CeTi2O6 (C2/c): calculated and measured properties

Volume. Experiment gives 12.28 Å³/atom (diffraction). Calculations give 11.63 Å³/atom with r2SCAN+rVV10 and 11.76 Å³/atom with r2SCAN.